DFT results

Within EAM (force field), the (100) surface of FePdNi4 [C2/m] (thickness t = 11.3 Å) is found to have a specific surface energy of 1.90 J m⁻². Within r²SCAN, the (100) surface of Ag8Ge [I4/mmm] (thickness t = 4.3 Å) (remark: doubtful) is found to have a density of states within about 0.2 eV of the Fermi energy of 0.372 states/eV per atom. CuNi3O4 [Fmmm] was studied in MACE-MPA-0 (machine-learned potential), where its bulk elastic modulus equals 109 GPa. Within r2SCAN+SOC, the (110) surface of Hf4VN4 [I4/m] (9.8 Å film) (remark: doubtful: it includes the strain energy of another functional's geometry) is found to have a specific surface energy of 2.88 J m⁻². Within rev-vdW-DF2, HfZr3S8 [R-3m] is found to have a lowest optical phonon frequency at Γ (imaginary shown as negative) of 52.66 1/cm. Within GGA-PBEsol, the (11-20) surface of Ba2H3I [P-3m1] (thickness t = 6.7 Å) is found to have an ionisation energy of 3.71 eV. Ta5Nb4Pd [P4/mmm] was studied in r2SCAN+SOC, where its density of states within about 0.4 eV of the Fermi energy equals 1.079 states/eV per atom. Within r²SCAN, the (010) surface of IrPdSi2 [P2_1/m] (thickness t = 5.3 Å) is found to have a calculated E_g of 0.00 eV. The (100) surface of K2MgGeS4 [C2] (7.1 Å film) was studied in WC, where its conduction band minimum below the vacuum level equals 1.57 eV. Within PET-OMat-S (machine-learned potential), the (001) surface of ReTe2 [Pa-3] (thickness t = 6.5 Å) is found to have a specific surface energy of 0.11 J m⁻². A neutral Ga antisite on the Cu site in PdCuGaO4 [Imma] (calculated in a cell of 28 atoms) was studied in vdW-DF, where its net magnetic moment of the simulation cell (spin only) equals 0.081 μB and its maximum atom-resolved spin moment equals 0.013 μB. A neutral native Se interstitial in Y5SiSe4 [I4/m] (supercell size: 30 atoms, reference: pure elements) was studied in r²SCAN, where its ΔE_f equals 1.82 eV. Within HSE, CoPt2Ni [Pmm2] (remark: doubtful: it includes the strain energy of another functional's geometry) is found to have a formation energy from the elements of -0.32 eV/atom. Within MACE-MPA-0 (machine-learned potential), a neutral Al vacancy (site 2 of 3) in Sr2Zn3InAl4 [P-4m2] (30-atom cell, from the pure elements) is found to have a ΔE_f of 1.20 eV. Zr2NbSe6 [C2/m] was studied in r2SCAN+D3(BJ), where its mean interlayer distance equals 6.333 Å. In the lab, Si (Fd-3m) shows a volume of 20.02 Å³/atom (298 K, diffraction). Within GFN1-xTB (tight binding), bct Si [I4/mmm] is found to have a V/N of 23.1 Å^3/atom. Within r²SCAN, a neutral Ge antisite on the Ir site in IrGeP [Pmn2_1] (calculated in a cell of 24 atoms) is found to have a mean radial displacement of the defect's first coordination shell (positive outward) of 0.085 Å and a maximum change in position of a host atom of 0.187 Å. Within GGA-PBEsol, CrMo5Ge2 [P-4m2] is found to have a density of states within about 0.4 eV of the Fermi energy of 0.563 states/eV per atom and a Cr3Ge–Mo3Ge mixing energy (Pm-3n endmembers as reference) of 30.27 meV atom⁻¹. Within r²SCAN, HfTi2Ru4Al [Pmmm] is found to have a density of states within about 0.4 eV of the Fermi energy of 0.365 states/eV per atom, an isotropic shear modulus μ (Hill approximation) of 109.2 GPa, an E_VRH of 281.3 GPa, a Hf3Ru4Al–Ti3Ru4Al mixing energy (Pmmm endmembers as reference) of 25.32 meV atom⁻¹, a Poisson's ratio (Voigt–Reuss–Hill average) of 0.288 and an aggregate compressional wave velocity V_P of 6.085 km s⁻¹. A neutral Ga vacancy in BaPd3Ga2 [P6/mmm] (calculated in a cell of 36 atoms) was studied in GGA-PBEsol, where its density of states within about 0.4 eV of the Fermi energy equals 0.320 states/eV per atom. Within HISS, the (100) surface of Na2PtS2 [Cmc2_1] (thickness t = 3.6 Å) is found to have a calculated smallest direct gap of 2.330 eV. The (110) surface of Ta2WMn [P4/mmm] (thickness t = 4.4 Å) was studied in WC, where its total magnetic moment per atom equals 0.36 μB/atom. Within OFR2, a neutral Pt vacancy in LaPtCu4 [F-43m] (24-atom cell) is found to have a density of states within about 0.4 eV of the Fermi energy of 0.487 states/eV per atom. Within GGA-PBEsol, In-site Er in 3R-CuInO2 (sublattice concentration 1/7) (remark: doubtful: the run may have ended in a false, metastable or unconverged electronic or spin state) is found to have a substitution energy E_sub of -4.02 eV. A (010) film of Ca6Pd5Ag (about 15 Å thick ({110} on the underlying cubic axes)) was studied in r²SCAN, where its electron work function equals 2.81 eV. A two-dimensional structure of TaPtSe5 [Cmcm] (1L nanosheet) was studied in r2SCAN+D3(BJ), where its cleaving energy equals 0.38 J m⁻². Within r2SCAN+rVV10, Mg substituting for Y in perovskite YTiO3 [Pnma] (1 in 8) is found to have a net magnetic moment of the simulation cell (spin only) of 7 μB and a maximum atom-resolved spin moment of 0.667 μB. Within MS-PBEl, the (110) surface of ZrTiCoPd [P4mm] (thickness t = 8.3 Å) (remark: doubtful: it includes the strain energy of another functional's geometry) is found to have a specific surface energy of 1.69 J m⁻². Rh substituting for Ru in Mg2RuH4 [Cmcm] (1 in 8) was studied in HSE (remark: doubtful: it includes the strain energy of another functional's geometry), where its substitution energy E_sub equals 0.83 eV. Nb12Se3S [Fm-3] was studied in DFT-LDA (remark: doubtful: it includes the strain energy of another functional's geometry), where its Nb3S–Nb3Se mixing energy (Pm-3n endmembers as reference) equals 3.127 meV atom⁻¹. Within r2SCAN+D3(BJ), a sheet of SnGeS2Se2 [Cm] (1 layer) (remark: doubtful) is found to have an ionisation energy of 6.13 eV. Within PET-MAD-S 1.6 (machine-learned potential), the (11-20) surface of WRuB4 [P-6m2] (5.8 Å film) is found to have a specific surface energy of 3.50 J m⁻².